First-principles data

Within r2SCAN, Sc2GeAs in Cmcm is found to have a √⟨v_F²⟩ of 4.52 10⁵ m/s, a plasma frequency for light polarized along a of 2.17 eV, a plasma energy along the b direction of 2.42 eV and an ω_p,c of 3.84 eV. Within r2SCAN, BaSr₃O₄ in Pm3̄m is found to have a mean atomic volume of 18.3 Å³ per atom. Si2BP in P2221 was studied in an independent-particle absorption spectrum (r2SCAN, shifted to G0W0's gap), where its computed optical absorption edge minus bandgap equals 0.53 eV, its Δn at 589 nm equals 0.083 and its real part of the complex refractive index at 589 nm equals 3.48. rock-salt ScN in Fm-3m was studied in r2SCAN, at 300 K with vibrations, where its phonon-corrected volume V at 300 K from the r2SCAN meta-GGA equals 11.50 Å³ per atom. In experiments on it, the volume is 10.94 Å³/atom (diffraction). La3Mg4Si4 in Immm was studied in r2SCAN, where its formation enthalpy equals -0.53 eV per atom. A (112)-oriented surface of Zr₄CoGa₃ in Pmm2 was studied in r2SCAN, where its γ_surf equals 1.80 J m⁻². BiFeO₄ in I4₁md was studied in Boltzmann equation in r2SCAN+U, where its off-diagonal share of the phonon thermal conductivity at 300 K in an r2SCAN+U BTE calculation equals 3.68 % and its average frequency-normalised phonon broadening at 300 K at the r2SCAN+U level equals 1.8 %. SiSe in Pnma was studied in HSE06, where its computed band gap equals 0.92 eV.